{"formula": "hexagonal YGaO₃", "sg": "P6₃cm, hexagonal", "xc": "DFT-LDA", "calculated largest energy gap near the Fermi level [eV]": 3.033, "calculated HOMO-LUMO gap [eV]": 3.033}
{"formula": "orthorhombic GaAl₄PAs₄", "sg": "Imm2, orthorhombic", "xc": "DFT-LDA", "remark": "doubtful: it includes the strain energy of another functional's geometry", "ΔEf [eV/atom]": -0.45}
{"formula": "orthorhombic SrNi₂Ga₂(010) surface", "sg": "Fddd, orthorhombic", "case": "7.8 Å film", "xc": "r²SCAN", "calculated VBM–CBM gap [eV]": 0.00}
{"formula": "Sb4S3Se3", "sg": "Pmc21", "case": "sheet, 2 layers", "xc": "r2SCAN+D3(BJ)", "calculated VBM–CBM gap [eV]": 1.07, "lab value": "Sb4S3Se3 (alloy, Pnma): band gap 1.33 eV (nanostructure, optical absorption)"}
{"formula": "trigonal Hf₆VBi₂", "sg": "P31m, trigonal", "xc": "r²SCAN", "electronic DOS in a window of about ±0.4 eV centered on the Fermi energy [states/eV per atom]": 0.713}
{"formula": "monoclinic NaSnF₂Br(010) surface", "sg": "P2₁/m, monoclinic", "case": "6.1 Å film", "xc": "HSE", "calculated VBM–CBM gap [eV]": 4.58}
{"formula": "tetragonal PbTiO₃", "case": "point defect Ir_Pb, 1 in 8", "xc": "AM05", "remark": "doubtful: it includes the strain energy of another functional's geometry", "substitutional energy [eV]": 4.00}
{"formula": "trigonal Sc₃Ru₂Pt", "sg": "P3̄m1, trigonal", "case": "point defect V_Pt⁰, 36-atom cell, from the pure elements", "xc": "r2SCAN-L", "remark": "doubtful: it includes the strain energy of another functional's geometry", "defect formation energy [eV]": 3.44}
{"formula": "HfRhNi2", "sg": "P4/mmm", "xc": "GGA-PBEsol", "electronic DOS in a window of about ±0.4 eV centered on the Fermi energy [states/eV per atom]": 0.860, "spin polarization ratio near the Fermi energy [%]": -5.62, "highest spin moment of any atom [μB]": 0.074}
{"formula": "InGaTe₂", "case": "two-dimensional crystal", "xc": "r²SCAN", "cell length a [angstrom]": 4.205, "thickness between the outermost atoms [angstrom]": 5.268}
{"formula": "Pb2Sn2S3Se", "sg": "P4mm", "case": "(110) surface, 5.9 Å film", "xc": "PET-OMat-S (machine-learned potential)", "surface energy γ [J m-2]": 0.05}
{"formula": "tetragonal CaRhNiSi₂(100) surface", "sg": "I4̄m2, tetragonal", "case": "7.9 Å film", "xc": "r²SCAN", "work function [eV]": 4.08}